Computed values

SrTe (P63/mmc) by vdW-DF2 → computed minimum direct energy gap 2.141 eV; vs measured: SrTe (Fm-3m): smallest direct gap 3.6 eV (optical spectroscopy)
CdHK2Sb (P21/m), (010) face, slab thickness = 7.2 Å by r²SCAN → computed minimum direct energy gap 1.529 eV
In3Al2P3As2 (Imm2) by sX-LDA → computed minimum direct energy gap 1.192 eV
LiP (P21/c), (010) face, slab thickness = 4.9 Å by GGA-PBEsol → computed minimum direct energy gap 0.212 eV
As4Ba3Si2 (C2/c), (001) face, slab thickness = 12.9 Å by HISS+SOC → computed minimum direct energy gap 1.674 eV
CN2O2Y2 (P-3m1) by HSE12 → computed minimum direct energy gap 5.588 eV
La2SnI2 (P-3m1), sheet, 3 layers by HSEsol → computed minimum direct energy gap 0.676 eV
SSeSn (F-43m) by r²SCAN → computed minimum direct energy gap 1.036 eV
CoI3 (R-3) by HSE → computed minimum direct energy gap 1.812 eV
F6KSb (Fm-3m), (001) face, slab thickness = 9.0 Å by HSE06@PBE → computed minimum direct energy gap 7.888 eV
CsNbTe4Tl2 (I-42m), (100) face, slab thickness = 8.2 Å by HSE → computed minimum direct energy gap 2.161 eV
PbSSeSn (P21/m) by HSE12s → computed minimum direct energy gap 0.888 eV
F8SrY2 (C2), (001) face, slab thickness = 5.1 Å by HSE → computed minimum direct energy gap 8.571 eV
LuO4Ta (C2/m), (001) face, slab thickness = 13.4 Å by MS1 → computed minimum direct energy gap 4.321 eV
BaSrBiAt (R3m) by HSE → computed minimum direct energy gap 1.413 eV, hole effective mass (harmonic mean over directions) 0.436 m_0
Ba2Se3 (I41md), (110) face, slab thickness = 12.8 Å by HSE → computed minimum direct energy gap 2.058 eV
o-HfO2 (Pca21), (110) face, slab thickness = 3.6 Å by HSE → computed minimum direct energy gap 5.731 eV; vs measured: bulk HfO2 (monoclinic, P21/c): smallest direct gap 5.61 eV (powder, 300 K, diffuse reflectance)
AgBiSr (F-43m), (110) face, slab thickness = 5.0 Å by HISS+SOC → computed minimum direct energy gap 0.947 eV
BaPo (Fm-3m) by sX-LDA → computed minimum direct energy gap 2.124 eV
CaCl4CsRb (I4mm), (100) face, slab thickness = 8.0 Å by vdW-DF-C09 → computed minimum direct energy gap 4.831 eV
O3Sr (Aea2) by HSE → computed minimum direct energy gap 4.537 eV, hole effective mass (harmonic mean over directions) 2.113 m_0
NiO8Pt3 (R-3m), two-dimensional (2D) nanosheet, 1-layer-thick film by LDA (VWN) → computed minimum direct energy gap 0.918 eV
Hg2MgS3 (Imm2), (010) face, slab thickness = 6.1 Å by r²SCAN → computed minimum direct energy gap 1.906 eV
Ge2Si (C2), (100) face, hydrogen-terminated film, 8.3 Å thick by GGA-PBEsol → computed minimum direct energy gap 1.565 eV